DFT results

formula	space group	system	theory	remark	result	expt.
(101)-oriented FeMo4Nb5 surface	P4/mmm, tetragonal	9.3 Å slab	DFT-PBEsol	-	net spin moment 0.01 μB per atom	-
Ca3Co2O6	R-3c	-	DFT-r2SCAN	-	largest atomic spin magnetic moment 2.908 μ_B	ordered moment = 5.25 μB (trigonal, single crystal, for Co, magnetometry)
(100)-oriented PdNbTa surface	P4/nmm, tetragonal	4.9 Å slab	SCAN+rVV10	-	DOS within ~0.2 eV of E_F 1.019 states/eV per atom	-
Zn5Co6Hf	-	thin film exposing the (010) face, t_film ≈ 12 Å, surface ∥ parent {110}_cubic, outermost Zn → Hg	N12	-	net spin moment 0.28 μB per atom	-
GaIn3Se2S2	Cm, monoclinic	Bi_{Se} (next to 1 Ga and 2 In), 1 out of 6	DFT (LDA)	doubtful	total magnetization of the cell 0.297 μ_B; largest atomic spin magnetic moment 0.137 μ_B	-
(001)-oriented InAg2 surface	Pnma, orthorhombic	13.2 Å slab	r²SCAN+D4	-	surface formation energy 1.05 J/m^2	-
SnGeSe3	P2_1/c, monoclinic	ultrathin sheet, 2-layer-thick film	DFT (LDA)	-	electron affinity (EA) 4.38 eV	-
ScCoNiGe2	I-4m2	(100) surface, 3.8 Å film	DFT-HSE06	doubtful	net spin moment 0.40 μB per atom	-
(11-20)-oriented HgScRbBr6 surface	P312, trigonal	7.1 Å slab	r²SCAN+D3(BJ)	-	IP 7.26 eV	-
(100)-oriented Ga2MgGeO6 surface	C2/c, monoclinic	8.3 Å slab	r²SCAN+D3(BJ)	-	computed band gap E_g 3.27 eV	-
NiSr2Ge	R3m, rhombohedral	Zn_{Ge}, 1 out of 7	BLYP	doubtful: it includes the strain energy of another functional's geometry	substitutional energy 0.75 eV	-
CuPdV3	I4mm, tetragonal	-	DFT-r2SCAN	-	average volume per atom 13.2 Å3/atom	-
Ti4GeC2P	P-6m2	-	DFT-r2SCAN	-	DOS within ~0.4 eV of E_F 0.384 states/eV per atom	-
hexagonal La2O3	P-3m1	(10-11) surface, 8.9 Å film	DFT-r2SCAN	-	IP 2.38 eV	-
Zn3Cd2S3Se2	Imm2, orthorhombic	-	HSEsol+SOC	-	computed smallest direct gap 1.937 eV; reciprocal of the direction-averaged inverse hole effective mass 0.370 m0	-
Bi2STeI2	Pm, monoclinic	ultrathin sheet, 2-layer-thick film	PET-OMat-S+D3(BJ) (machine-learned potential)	-	cleavage energy E_cl 0.25 J/m^2	-